DFT results

- monoclinic Ga2AlBAs4 (space group #6), under uniaxial strain of -0.75% in the [100] direction: MACE-MPA-0 (machine-learned potential) E_strain 0.262 meV/atom, uniaxial stress (tension positive) -0.533 GPa
- rhombohedral GeS (space group #160), under uniaxial strain of +1% in the [0001] direction: DFT-PBE E_strain 0.160 meV/atom, uniaxial stress (tension positive) 0.234 GPa
- TiNbS4 (space group I41/a): DFT-PBEsol (remark: doubtful) electronic density of states near the Fermi level (within about 0.4 eV) 0.532 states/eV per atom, spin polarization around the Fermi energy 38.73 %, maximum spin magnetic moment on a single atom 0.457 μ_B
- rock-salt NaF (space group Fm-3m): DFT-PBEsol computed minimum vertical band gap 5.955 eV [observed: band gap = 12.0 eV (298 K, approximate value)]
- tetragonal Fe-Co-Mn compound Fe3Co2Mn7 (space group #115): MACE-MPA-0 (machine-learned potential) C44 135.9 GPa, Poisson's ratio (Hill) 0.223, polycrystalline longitudinal sound velocity 5.484 km s⁻¹, v_t (polycrystal) 3.274 km s⁻¹, Debye temperature derived from elastic moduli 488.0 K
- Li8SnO6 (space group P63cm): DFT-PBEsol cell volume per atom 9.9 Å³ per atom [observed: Li8SnO6 (R-3): volume = 8.77 Å³/atom (diffraction)]
- cubic Mo4AlS8 (molybdenum aluminum sulfide) (space group #216), 4.5 GPa: DFT (LDA) (remark: doubtful: the smearing may have much effect on the result) maximum spin magnetic moment on a single atom 0.000 μ_B
- orthorhombic FeNiB2 (iron nickel boride) (space group #26), +0.75% isotropic strain within the (001) plane: DFT-PBEsol cell volume per atom 7.7 Å³ per atom
- trigonal Ga3Al3N3As2P (space group #157), -2.4% isotropic strain within the (0001) plane: DFT-PBEsol lattice strain perpendicular to the (0001) planes 1.285 %
- Ga2SeS, two-dimensional structure, uniaxial strain ε_xx = +1%, x ∥ shortest lattice vector: PW91 (remark: doubtful) VBM depth below vacuum 5.93 eV
- tetragonal Pd-Cu-Ti compound PdCuTi4 (space group #123): DFT-PBE computed band-gap energy 0.00 eV
- trigonal CdHgTe2 (cadmium mercury telluride) (space group #156), -1% isotropic strain within the (0001) plane: DFT-PBEsol lattice strain perpendicular to the (0001) planes 0.798 %
- CdCl2 (space group R-3m), +1.5% uniaxial strain along [1-100], other dimensions held: DFT (LDA) lowest ω_opt(Γ) (< 0 if imaginary) 141.5 1/cm
- trigonal LaLuO3 (lanthanum lutetium oxide) (space group #156): DFT-r2SCAN density ρ 8.229 g/cm3, ⟨d_NN⟩ 2.289 Å, unit-cell parameter a 3.766 Å, lattice parameter c 5.945 Å, avg. NN distance at the Lu site (4 neighbors) 2.197 Å
- orthorhombic CoCuSi2 (cobalt copper silicide) (space group #31): DFT-PBEsol unit-cell parameter a 3.412 Å, b lattice parameter 5.126 Å, lattice parameter c 5.580 Å, density ρ 6.079 g/cm3, ⟨d_NN⟩ 2.276 Å
- InAsS4, two-dimensional structure, biaxially strained in plane by +1%: PBE+D3 computed band-gap energy 0.00 eV
- InB3N2As2 (space group R3m): PET-OMat-S (machine-learned potential) lowest ω_opt(Γ) (< 0 if imaginary) -47.52 1/cm
- cubic Ru-Al compound RuAl (space group #198): DFT (LDA) electronic density of states near the Fermi level (within about 0.2 eV) 0.744 states/eV per atom
- rhombohedral Ru2CoPdSi8 (ruthenium cobalt palladium silicide) (space group #160): vdW-DF-C09 cell volume per atom 14.7 Å³ per atom
- Ca2TiPbO6 (space group P4/mmm): PBEsol0 computed minimum vertical band gap 3.658 eV
- cubic La2TiMnO6 (lanthanum titanium manganese oxide) (space group #225): WC electronic density of states near the Fermi level (within about 0.2 eV) 0.283 states/eV per atom, spin polarization around the Fermi energy -93.81 %, maximum spin magnetic moment on a single atom 1.269 μ_B
- orthorhombic SiGe (space group #51): GFN1-xTB (tight binding) cell volume per atom 23.0 Å³ per atom
- trigonal HfZrVN3 (hafnium zirconium vanadium nitride) (space group #156): DFT (LDA) (remark: doubtful: it includes the strain energy of another functional's geometry) enthalpy of formation -1.85 eV/atom
- orthorhombic Mn-Co-Pt-Ni compound MnCoPtNi (space group #47): DFT (LDA) (remark: doubtful: it includes the strain energy of another functional's geometry) enthalpy of formation 0.01 eV/atom